Calculated properties

a learned potential, at 300 K with vibrations, on a structure that the potential relaxed and DFT didn't gives BiHg6Pd2Pr in I4/mmm a volume at 300 K with vibrations by a learned potential of 23.20 Å³ per atom.

a learned potential, at 300 K with vibrations, on a structure that the potential relaxed and DFT didn't gives Tl7Pd3 in P63mc a volume at 300 K with vibrations by a learned potential of 22.55 Å³ per atom.

a learned potential, at 300 K with vibrations, on a structure that the potential relaxed and DFT didn't gives zinc pyrovanadate in P21/c a volume at 300 K with vibrations by a learned potential of 11.84 Å³ per atom. Experiment gives Zn2V2O7 (C2/m) a volume of 12.71 Å³/atom (diffraction).

a learned potential, at 300 K with vibrations, on a structure that the potential relaxed and DFT didn't gives AlRuY2 in Fm-3m a volume at 300 K with vibrations by a learned potential of 21.42 Å³ per atom.

a learned potential, at 300 K with vibrations, on a structure that the potential relaxed and DFT didn't predicts that Zn3V2O8 in P21/c has a volume at 300 K with vibrations by a learned potential of 12.70 Å³ per atom.

a learned potential, at 300 K with vibrations, on a structure that the potential relaxed and DFT didn't gives Rh3RuAs12 in R-3 a volume at 300 K with vibrations by a learned potential of 18.87 Å³ per atom.

a learned potential, at 300 K with vibrations, on a structure that the potential relaxed and DFT didn't gives RhZr6Ge2 in P-62m a volume at 300 K with vibrations by a learned potential of 19.97 Å³ per atom.

a learned potential, at 300 K with vibrations, on a structure that the potential relaxed and DFT didn't predicts that GdNdB2O6 in P21/m has a volume at 300 K with vibrations by a learned potential of 11.33 Å³ per atom.